First-principles data

* Zr3HfTi2GeSi2 (#38): r2SCAN computed energy gap 0.00 eV
* monoclinic Cu2SiS3, (010) surface plane, 11.0 Å thick layer: HSE06 computed energy gap 1.57 eV [experimental value: bulk Cu2SiS3 (Cc): band gap 2.56 eV (powder)]